[PBEsol] PtNiGe2 (Pmc21), +2.4% uniaxial strain along [010]: a-axis length = 3.527 Å, b = 6.117 Å, lattice parameter c = 5.477 Å, D_calc = 11.21 g/cm^3, mean NN distance = 2.400 Å, minimum first-shell distance around Ge = 2.384 Å
[PBEsol] CrMo₂Ta₃N₆ (P3m1), (0001) biaxial strain, ε = -0.5%: relative change in the (0001) interplanar spacing = 0.242 %
[MACE-MPA-0 (machine-learned potential)] CrGa4 (Immm) (remark: not the ground state; without LO-TO splitting): highest optical phonon frequency at Γ = 241 cm^-1
[PBEsol] NiPd₂WSi₂ (P3m1): atomic volume = 13.3 Å³ per atom
[PBEsol] ordered GaSbSe₁.₅Te₁.₅ (C2/m): average distance from the Ga site to its 6 nearest neighbors = 2.781 Å
[r²SCAN] rock-salt InAs (Fm-3m), +1.6% biaxial strain in the (111) plane: atomic volume = 23.4 Å³ per atom [lab value: unstrained InAs (F-43m): volume 27.79 Å³/atom (diffraction)]
[PBEsol] CsCl-type thallium monoiodide (Pm3̄m): mean high-frequency relative permittivity = 7.693 [lab value: TlI (Cmcm): electronic permittivity 7.7 (square of refractive index, labelled sodium D line)]
[r²SCAN] CaMoSe2Cl (I-4m2), on the lattice of CaMoS2Cl: density of states within about 0.2 eV of the Fermi energy = 0.491 states/eV per atom
[r²SCAN] SnIn₂CuO₆ (P6̄m2), at p = 5 GPa (remark: doubtful: the average over energy may be far from the value at the Fermi level itself, and can even change the other way): density of states within about 0.2 eV of the Fermi energy = 0.099 states/eV per atom, DOS spin polarization near EF = -47.23 %
[PBEsol] Al₂CuAg (P6̄m2), (101̄0) biaxial strain, ε = +1%: lattice parameter c = 8.472 Å, D_calc = 6.269 g/cm^3, mean NN distance = 2.619 Å, minimum first-shell distance around Al = 2.562 Å, distance from aluminum to the furthest atom in its first coordination sphere = 2.878 Å, relative change in the (101̄0) interplanar spacing = -0.809 %
[r²SCAN] Ni₂PtPdSi₄ (Pm): atomic volume = 13.5 Å³ per atom
[LDA] Sn₂NbS₆ (P3̄m1), at p = 3 GPa: calculated band gap = 0.00 eV
[PBEsol] RuZrSr₂O₆ (I4/m): density of states within about 0.4 eV of the Fermi energy = 0.298 states/eV per atom, DOS spin polarization near EF = -57.86 %, maximum site-projected spin moment = 1.372 μB
[LDA] Ir₃Hf₂Li₃B (R3m): calculated band gap = 0.00 eV
[PBEsol] NbVO₄ (Cmmm): density of states within about 0.2 eV of the Fermi energy = 0.564 states/eV per atom, DOS spin polarization near EF = 82.53 %, maximum site-projected spin moment = 1.483 μB
[PET-MAD-S 1.6 (machine-learned potential)] rock-salt CsBr (Fm-3m): atomic volume = 48.9 Å³ per atom
[PBE+D3(BJ)] Ga5Al3Se8 (P3m1), +1% biaxial strain in the (0001) plane: me* = 0.48 m_e
[PBEsol] Al₂Ni (Immm), (001) biaxial strain, ε = -0.8%: atomic volume = 13.1 Å³ per atom
[LAK] AuAg4 (Ccce): density of states within about 0.2 eV of the Fermi energy = 0.238 states/eV per atom
[PET-OMat-S (machine-learned potential)] Sn₄AuIn₄Cu (C2), (001) biaxial strain, ε = +0.75%: strain energy per atom = 0.623 meV/atom, half-trace of the in-plane stress tensor (compression negative) = 0.514 GPa
[LDA] Ga5P2As3 (R3m): atomic volume = 21.0 Å³ per atom
[PBE] Nb₄N (Pm3̄m): calculated band gap = 0.00 eV
[MS2] WTe₂ (tungsten(IV) telluride), free-standing 2D crystal, cell parameters taken from SnTe₂ (remark: doubtful): WF = 5.01 eV
[PET-MAD-S 1.6 (machine-learned potential)] CuY₂TlS₄ (Cmcm): Voigt–Reuss–Hill shear modulus = 32.60 GPa, isotropic Young's modulus in the Voigt–Reuss–Hill (VRH) scheme = 82.04 GPa
[r2SCAN+D3(BJ)] NbSnS2Se2 (Cm), +1.8% shear strain between [010] and [100]: density of states within about 0.2 eV of the Fermi energy = 0.412 states/eV per atom, strain energy per atom = 0.555 meV/atom, shear stress τ = 0.419 GPa
[WC] ordered PtS₀.₅SeTe₀.₅ (Pm): density of states within about 0.2 eV of the Fermi energy = 0.278 states/eV per atom
[PBE] Hf₃PbBa₂O₉ (P4/mmm), (110) biaxial strain, ε = -1.5% (remark: doubtful): hole effective mass (harmonic mean over directions) = 1.422 m_e
[PBEsol] 3R-RhCuO₂, strained +0.75% in shear between [0001] and [11̄00] (remark: doubtful): me* = 0.53 m_e
[LDA] Cu₂AuI₃ (P3m1): hole effective mass (harmonic mean over directions) = 0.387 m_e
[r²SCAN] Fe₂SnF₆ (P4₂/mnm): net spin moment = 0.00 μB/atom
[MACE-MPA-0+D3(BJ) (machine-learned potential)] Ge₂CO₆ (C222): ΔHf = -1.42 eV/atom
[PBE+D3(BJ)] ordered Ge₀.₅Si₀.₅P (P3m1): hole effective mass (harmonic mean over directions) = 0.482 m_e